Computed values

Zn4Si2O7(OH)2·H2O (space group Imm2); r2SCAN0; formation enthalpy -1.96 eV atom⁻¹ [measured: formation enthalpy -3865 kJ/mol for Zn4Si2H4O10 (298.15 K, melt solution calorimetry)]
trichromium silicide (Cr3Si) (space group Pm-3n); LAK; formation enthalpy -0.01 eV atom⁻¹ [measured: formation enthalpy -33.7 kcal/mol (298 K)]
antimonic oxide (Sb2O5) (space group C2/c); RPBE; formation enthalpy -1.01 eV atom⁻¹ [measured: formation enthalpy -971.9 kJ/mol (298 K, Barin thermochemical tables)]
lithium hydride (LiH) (space group Fm-3m); RPBE; formation enthalpy -0.35 eV atom⁻¹ [measured: formation enthalpy -0.4686 eV/atom (rock-salt, 298 K)]
C15 Ir2Nd; AM05; formation enthalpy -0.65 eV atom⁻¹ [measured: formation enthalpy -202.8 kJ/mol (powder, direct synthesis calorimetry)]
GaZr2 (space group I4/mcm); PET-OMat (a learned potential that was trained on PBE), at its own relaxed structure and not DFT's; formation enthalpy -0.46 eV atom⁻¹ [measured: formation enthalpy -160.2 kJ/mol, or -0.5535 eV/atom (powder, high-temperature direct synthesis calorimetry)]
Na3As-type trisodium antimonide; r2SCAN+rVV10, corrected for spin-orbit coupling; formation enthalpy -0.56 eV atom⁻¹ [measured: formation enthalpy -227 kJ/mol (hexagonal, 298 K)]
In3Ce (space group Pm-3m); DFT (LDA); formation enthalpy -0.43 eV atom⁻¹ [measured: formation enthalpy -47.88 kcal/mol (AuCu3 type, 298 K, DTA)]
rock-salt HfC (space group Fm-3m); vdW-DF-cx; formation enthalpy -1.05 eV atom⁻¹ [measured: formation enthalpy -218.8 kJ/mol]
SrMgSnSe4 (space group Fdd2); DFT-PBEsol; formation enthalpy -1.09 eV atom⁻¹
VLaI5O16 (space group P21/c); SCAN; formation enthalpy -1.10 eV atom⁻¹
Zn3As2 (space group P42/nmc); optB86b-vdW; formation enthalpy -0.12 eV atom⁻¹ [measured: formation enthalpy -136 kJ/mol]